Simulation summary

- Li2CdMn3O8 (#166): LDA+U computed widest gap in the density of states around E_F 1.076 eV, computed highest occupied to lowest unoccupied eigenvalue gap 1.076 eV
- Na3AlP2 (#72), substitutional Te on the P site (Te_P), 12.5% Te substitution: PBEsol computed widest gap in the density of states around E_F 1.272 eV, computed highest occupied to lowest unoccupied eigenvalue gap 0.000 eV
- Cd2HgS2Se (#156), neutral Hg antisite on the Cd site (Hg_Cd) (next to 4 S), 24-atom simulation cell: HSE06 computed widest gap in the density of states around E_F 0.917 eV, computed highest occupied to lowest unoccupied eigenvalue gap 0.917 eV
- Ge3Si3N8 (R-3m), neutral Si-on-Ge antisite, 28-atom cell: PBE computed widest gap in the density of states around E_F 1.707 eV, computed highest occupied to lowest unoccupied eigenvalue gap 1.707 eV
- TiSiC2 (#160): SCAN computed widest gap in the density of states around E_F 1.561 eV, computed highest occupied to lowest unoccupied eigenvalue gap 1.561 eV
- Ga5P2As3 (#8), neutral As antisite on the P site (As_P), 30-atom simulation cell: revTPSS (remark: doubtful) computed widest gap in the density of states around E_F 1.081 eV; vs experiment: undoped GaAs0.6P0.4 (alloy, F-43m): band gap = 1.91 eV (300 K)
- KLaTi2O6 (Amm2): PBE computed widest gap in the density of states around E_F 2.161 eV, computed highest occupied to lowest unoccupied eigenvalue gap 2.161 eV
- ZrGe3Si2N8 (#166): HSE06@PBE computed widest gap in the density of states around E_F 2.388 eV, computed highest occupied to lowest unoccupied eigenvalue gap 2.388 eV